Computed values

According to Stillinger-Weber (force field), Cd₅STe₄ (I4̄, tetragonal) has a mean atomic volume of 32 Å3/atom.
According to PET-MAD-S 1.6 (machine-learned potential), HgGa₄P₄Se (R3m, rhombohedral) (+0.75% biaxial strain in the (0001) plane) has a mean atomic volume of 22 Å3/atom.
At the r2SCAN level, Al₄AsSb₃ (P4̄m2, tetragonal) (-2% uniaxial strain along [100]) shows a mean atomic volume of 27 Å3/atom.
At the PBEsol level, Ni₂B (dinickel boride) (I4/mcm, tetragonal) (at 8 GPa) shows a mean atomic volume of 8 Å3/atom. Measurements on Ni2B (I4/mcm) at ambient pressure find a volume of 8.82 Å³/atom (diffraction).
At the PET-OMat-S+D3(BJ) (machine-learned potential) level, In₃AlAs₄ (P4̄3m, cubic) shows a mean atomic volume of 27 Å3/atom.
According to PBEsol, Si7Sn (I-42m) has a mean atomic volume of 22 Å3/atom.
At the PET-OMat-S (machine-learned potential) level, Nb₅Hf (C2/m, monoclinic) (-1% uniaxial strain along [100]) shows a mean atomic volume of 19 Å3/atom.
At the r2SCAN level, Pd₄InGaAl₄ (C2/m, monoclinic) (at 9 GPa) shows a mean atomic volume of 16 Å3/atom.
According to PBEsol, BaSrGa4 (P6/mmm) has a mean atomic volume of 26 Å3/atom.
At the HISS level, Al₃GaC₂O₂ (Fmm2, orthorhombic) (-1.6% uniaxial strain along [010]) shows a mean atomic volume of 11 Å3/atom.
According to r2SCAN, Fe₂Rh (Fd3̄m, cubic) (remark: doubtful) has a mean atomic volume of 13 Å3/atom.
At the TM level, AlAs (P42/mnm) shows a mean atomic volume of 24 Å3/atom. In experiments on AlAs (F-43m), the volume is 22.67 Å³/atom (diffraction).
According to optB86b-vdW, Ti₂Co₃NiAl₆ (I4mm, tetragonal) (at 6 GPa) has a mean atomic volume of 13 Å3/atom.
According to PET-OMat-S (machine-learned potential), In3BN4 (P-43m) (at 3 GPa) has a mean atomic volume of 13 Å3/atom.
According to SOGGA11, WSe₃ (tungsten triselenide) (Pm3̄m, cubic) (+1.6% biaxial strain in the (001) plane) has a mean atomic volume of 31 Å3/atom.
At the MACE-MPA-0 (machine-learned potential) level, SrVNiAs₂ (I4̄m2, tetragonal) shows a mean atomic volume of 20 Å3/atom.
At the GFN1-xTB (tight binding) level, InGa6P7 (R3m) shows a mean atomic volume of 23 Å3/atom.
According to PBEsol, TaMn₂ (I4/mmm, tetragonal) has a mean atomic volume of 13 Å3/atom. When TaMn2 (P63/mmc) is measured, the volume is 13.26 Å³/atom (diffraction).
At the PBEsol level, B2 CoFe (Pm3̄m, cubic) (-3% biaxial strain in the (111) plane) shows a mean atomic volume of 11 Å3/atom. In experiments on unstrained CoFe (Pm-3m), the volume is 11.66 Å³/atom (diffraction).
At the r2SCAN+rVV10 level, AlB2-type titanium diboride (P6/mmm, hexagonal) shows a mean atomic volume of 9 Å3/atom. Measurements on TiB2 (P6/mmm) find a volume of 8.59 Å³/atom (diffraction).
According to PBEsol, FeAsSiO (P4mm, tetragonal) (remark: not the ground state) has a mean atomic volume of 16 Å3/atom.
At the optB88-vdW level, ilmenite-type ZnTiO3 (R-3) shows a mean atomic volume of 11 Å3/atom.
According to vdW-DF, Cs₂Ca₂AsBi (P4mm, tetragonal) has a mean atomic volume of 43 Å3/atom.
At the LDA level, Mg₂GeZn₂O₅ (R3m, rhombohedral) shows a mean atomic volume of 12 Å3/atom.